DFT results

* BAlN2(010) surface [No. 31], 5.0 Å film: PBEsol γ_surf 5.61 J/m²
* alpha-niobium hemicarbide [No. 62]: r²SCAN electronic density of states near the Fermi level (within about 0.4 eV) 0.374 states/eV per atom
* beta-ZrSi [Cmcm], (110) surface, 7.0 Å film: PBEsol calculated bandgap 0.00 eV [lab value: bulk ZrSi (phase not stated): band gap 0 eV (metallic, no gap)]
* Zn2AsBr [No. 160]: PBE+D3(BJ) volume 24.9 Å³/atom
* 3R-MoS2 [R3m], sheet, 3 layers: PBE (remark: doubtful) E_vac − E_VBM 5.18 eV [lab value: MoS2 (2H monolayer, P63/mmc): ionisation energy 6.02 eV (monolayer, UPS)]
* Sc2InGaO6 [R3]: MACE-MPA-0 (machine-learned potential) formation energy per atom -2.74 eV atom⁻¹
* magnesium monoxide(110) surface, 18.0 Å film: HSEsol calculated lowest direct band-gap energy E_dir 3.521 eV [lab value: bulk MgO (rocksalt, Fm-3m): band gap 7.5 eV (approximate value)]
* wurtzite magnesium telluride(10-10) surface [No. 186], 7.9 Å film: PBE+D3 E_vac − E_VBM 5.87 eV
* half-Heusler BiPtLu(110) surface, 11.5 Å film: LDA electronic density of states near the Fermi level (within about 0.2 eV) 0.200 states/eV per atom
* Si3Ge2Sn [No. 44]: PBEsol (remark: without LO-TO splitting) ω_max(Γ) 452 cm-1
* iron(III) tellurate(001) surface [No. 136], 4.5 Å film: PBE+U (remark: not the ground state) magnetic moment per atom 1.10 μ_B/atom
* Ti2GaAl [Pmmm]: PBE electronic density of states near the Fermi level (within about 0.2 eV) 0.806 states/eV per atom
* antimony tritelluride [No. 62], nanosheet, 1 layer: HSE06@PBE E_vac − E_VBM 5.00 eV
* ordered Si1.5Ge0.5C [No. 44]: r²SCAN cell length a 3.239 angstrom, lattice parameter b 10.12 angstrom, lattice constant c 4.807 angstrom
* ordered RuGe0.25Si0.75 [No. 146], neutral antisite Ge on the Ru sublattice (next to 1 Ge, 6 Ru and 6 Si), 32-atom cell, from the pure elements: PET-MAD-S 1.6 (machine-learned potential) E_f 1.65 eV
* B1 lithium chloride(110) surface, 9.0 Å film: r²SCAN CBM depth below vacuum 1.19 eV
* NiVSi(110) surface [No. 216], 3.8 Å film: PBE (remark: doubtful) electronic density of states near the Fermi level (within about 0.2 eV) 0.321 states/eV per atom, electron spin polarization in an energy window around EF 62.96 %
* ordered Cd0.5Zn0.5Se [No. 26], neutral interstitial Cd, 32-atom cell: PBE largest atomic shift in the host crystal 0.181 angstrom
* YCo3NiB [P6/mmm]: SevenNet-l3i5 (machine-learned potential) elastic stiffness c44 57.54 GPa, highest phonon frequency at q = 0 for the cell used in the calculation 609.2 cm-1, formation energy referenced to the P6/mmm phases of YNi4B and YCo4B 10.98 meV atom⁻¹, VRH Poisson's ratio 0.354, longitudinal sound velocity vl (polycrystalline) 5.702 km/s, transverse elastic wave velocity in the polycrystal 2.712 km/s
* MoHfSi(010) surface [No. 62], 3.5 Å film: MACE-MPA-0 (machine-learned potential) γ_surf 2.34 J/m²
* stishovite (SiO2) [P42/mnm], (110) surface, 14.8 Å film: HSE06@PBE CBM depth below vacuum 3.40 eV [lab value: SiO2 (amorphous): electron affinity 0.9 eV (300 K, approximate)]
* Ti [P6/mmm]: PBEsol cell length a 4.515 angstrom, lattice constant c 2.799 angstrom [lab value: a = 4.625, c = 2.813 Å (ω, hP2, metastable, decompressed)]
* ordered Cd0.75Hg0.25Cl1.25Br0.75 [No. 8], nanosheet, 2 layers: PBE+D3(BJ) (remark: doubtful) E_vac − E_VBM 7.39 eV
* hieratite (potassium silicofluoride), neutral interstitial H, 36-atom cell: r²SCAN total spin magnetic moment of the cell 1 μB, largest atomic spin magnetic moment 0.391 μB
* ordered BiSbSe0.5Te2.5, nanosheet: PBE CBM depth below vacuum 4.51 eV
* Sc3In3AlGaN8 [Cm]: LDA calculated bandgap 1.27 eV
* WFeCo2P2 [Pmn21], (100) surface, 7.2 Å film: PBE vacuum work function 4.46 eV
* ordered In0.5Ga0.5Se0.75Te0.25 [No. 156], Si dopant on a Ga site (next to 1 In and 3 Se), 1 in 8: PBE0 (remark: doubtful) total spin magnetic moment of the cell 0.500 μB, largest atomic spin magnetic moment 0.031 μB
* HfWO4 [No. 47], Nb dopant on a Hf site (site 2 of 2), 1 in 6: r²SCAN (remark: doubtful: the cells may differ in a second way, such as a distortion that only some of them made, so their differences needn't come from the stated change) substitution energy E_sub 2.37 eV
* TiZrPbSnO6 [No. 25]: HSE06 calculated bandgap 2.48 eV
* ZnPbO2 [No. 99], nanosheet, 2 layers: LDA mh* (harmonic average over directions) 0.543 m₀
* niobium diarsenide [No. 12]: LDA volume 17.3 Å³/atom [lab value: volume 18.01 Å³/atom (295 K, diffraction)]